Calculated properties

When B1 Mg1 Zn3 (P6/mmm, #191) (P = 6 GPa) is calculated with GGA-PBE, the unit-cell parameter a is 5.244 Å, the cell parameter along the c axis is 5.740 Å, the density ρ is 5.619 g/cm^3, the mean NN distance is 2.327 Å and the average distance from the Mg site to its first coordination shell is 2.984 Å.
We ran DFT-LDA on Al1 Bi2 O6 Ti1 (I4/m, #87) and found that its unit-cell parameter a is 5.327 Å, its cell parameter along the c axis is 7.821 Å, its density ρ is 8.810 g/cm^3, its mean NN distance is 2.017 Å, its d_min(Ti–first shell) is 1.958 Å and its d_max from Ti to its first coordination shell is 1.989 Å.
We ran PBE+D3(BJ) on Mo1 Se1 Te1 (P-6m2, #187) and found that its unit-cell parameter a is 3.378 Å, its cell parameter along the c axis is 13.18 Å, its density ρ is 7.717 g/cm^3 and its mean NN distance is 2.621 Å.
When SnGeSeTe (Pmc21) is calculated with r²SCAN+rVV10, the unit-cell parameter a is 4.130 Å, the lattice constant b is 4.578 Å, the cell parameter along the c axis is 11.79 Å, the density ρ is 5.926 g/cm^3, the mean NN distance is 2.647 Å and the d_min(Se–first shell) is 2.513 Å.
We ran r2SCAN meta-GGA on C2 Ta1 W1 (C2/m, #12) and found that its unit-cell parameter a is 10.37 Å, its lattice constant b is 3.119 Å, its cell parameter along the c axis is 8.840 Å, its density ρ is 14.92 g/cm^3, its mean NN distance is 2.166 Å and its conventional unit-cell parameter β is 114.8 degrees.
When Nb3CrCo2B (Fd-3m) is calculated with GGA-PBE, the unit-cell parameter a is 11.52 Å.
When Hg1 Se1 Te1 Zn1 (R3m, #160) ([0001] axis strained uniaxially by -2%) is calculated with GGA-PBE, the unit-cell parameter a is 4.428 Å, the cell parameter along the c axis is 21.03 Å, the density ρ is 6.591 g/cm^3, the mean NN distance is 2.578 Å, the d_min(Hg–first shell) is 2.714 Å and the d_max from Hg to its first coordination shell is 2.826 Å.
We ran PBE+U on Li2CrI6O18 (P3) and found that its unit-cell parameter a is 9.346 Å and its cell parameter along the c axis is 5.322 Å.
When Hf3 Si8 Ti5 (Pmm2, #25) is calculated with r2SCAN meta-GGA, the unit-cell parameter a is 3.655 Å, the lattice constant b is 7.502 Å, the cell parameter along the c axis is 9.244 Å, the density ρ is 6.548 g/cm^3, the mean NN distance is 2.607 Å and the d_min(Hf–first shell) is 2.719 Å.
When Co3 Fe1 Mn1 Ni3 (P-4m2, #115) (+2.4% (001) biaxial strain) is calculated with GGA-PBEsol, the unit-cell parameter a is 3.595 Å, the cell parameter along the c axis is 6.677 Å, the density ρ is 8.920 g/cm^3, the mean NN distance is 2.439 Å, the d_min(Ni–first shell) is 2.446 Å and the d_max from Ni to its first coordination shell is 2.543 Å.
We ran r2SCAN meta-GGA on Al2 Mg1 O6 Sn1 (R32, #155) and found that its unit-cell parameter a is 5.089 Å, its cell parameter along the c axis is 12.74 Å, its density ρ is 5.110 g/cm^3, its mean NN distance is 1.907 Å, its d_min(Al–first shell) is 1.861 Å and its d_max from Al to its first coordination shell is 1.941 Å.
We ran r2SCAN meta-GGA on C2 N4 Nb5 Ta1 (C2/m, #12) and found that its unit-cell parameter a is 16.37 Å, its lattice constant b is 3.125 Å, its cell parameter along the c axis is 5.437 Å, its density ρ is 9.183 g/cm^3, its mean NN distance is 2.184 Å and its conventional unit-cell parameter β is 109.4 degrees.
We ran PBE+U on Na2Mn2Ge2O7 (P-31m) and found that its unit-cell parameter a is 5.324 Å and its cell parameter along the c axis is 6.836 Å.
We ran GGA-PBE on PtCu2 (C2/m) and found that its unit-cell parameter a is 11.41 Å, its lattice constant b is 2.724 Å, its cell parameter along the c axis is 5.316 Å, its density ρ is 13.37 g/cm^3, its mean NN distance is 2.584 Å and its conventional unit-cell parameter β is 104.3 degrees.
We ran GGA-PBEsol on Al1 As3 In3 P1 (P3m1, #156) and found that its unit-cell parameter a is 4.186 Å, its cell parameter along the c axis is 13.76 Å, its density ρ is 4.987 g/cm^3 and its mean NN distance is 2.528 Å.
When cubic perovskite lead zirconium oxide is calculated with r2SCAN meta-GGA, the unit-cell parameter a is 4.160 Å, the density ρ is 7.993 g/cm^3 and the mean NN distance is 2.252 Å. When it is measured, a = 4.15 Å (cubic, 573 K) and the density is 7.9826 g/cm³ (cubic perovskite, 520 K, X-ray density from lattice constant).
When Cu4NiF7 (F-43m) is calculated with PBE+U, the unit-cell parameter a is 8.956 Å.
We ran r2SCAN meta-GGA on Nb1 O4 Si1 (P2, #3) and found that its unit-cell parameter a is 5.600 Å, its lattice constant b is 6.413 Å, its cell parameter along the c axis is 8.669 Å, its density ρ is 2.960 g/cm^3, its mean NN distance is 1.688 Å and its conventional unit-cell parameter β is 90.87 degrees.
We ran GGA-PBEsol on C1 Hf5 N4 (R-3m, #166) ([0001] axis strained uniaxially by -1%) and found that its unit-cell parameter a is 3.206 Å, its cell parameter along the c axis is 38.62 Å, its density ρ is 13.92 g/cm^3, its mean NN distance is 2.245 Å, its d_min(C–first shell) is 2.253 Å and its d_max from C to its first coordination shell is 2.253 Å.
We ran GGA-PBEsol on C3 Hf4 N1 (R-3m, #166) and found that its unit-cell parameter a is 3.242 Å, its cell parameter along the c axis is 31.68 Å, its density ρ is 13.20 g/cm^3 and its mean NN distance is 2.268 Å.
When a two-dimensional crystal of PtS2 (platinum(IV) sulfide) is calculated with GGA-PBE, the unit-cell parameter a is 3.571 Å, the mean NN distance is 2.400 Å and the vertical distance between the top and bottom atoms is 2.456 Å.
When BaCa3O4 (C2/m) is calculated with GGA-PBEsol, the unit-cell parameter a is 11.63 Å, the lattice constant b is 3.486 Å, the cell parameter along the c axis is 6.186 Å, the density ρ is 4.328 g/cm^3, the mean NN distance is 2.376 Å and the conventional unit-cell parameter β is 100.2 degrees.
When Mn1 O7 Rb1 Ta2 (Pmc21, #26) is calculated with PBE+U, the unit-cell parameter a is 11.21 Å, the lattice constant b is 5.115 Å and the cell parameter along the c axis is 5.352 Å.
When Ni3 Ta1 (Pmmn, #59) ([010] axis strained uniaxially by -1.2%) is calculated with GGA-PBE, the unit-cell parameter a is 4.261 Å, the lattice constant b is 5.053 Å, the cell parameter along the c axis is 4.570 Å, the density ρ is 12.05 g/cm^3, the mean NN distance is 2.526 Å and the d_min(Ni–first shell) is 2.524 Å. Experiment gives Ni3 Ta1 (Pmmn) a = 4.25, b = 5.114, c = 4.542 Å (diffraction, on the paper's own axes).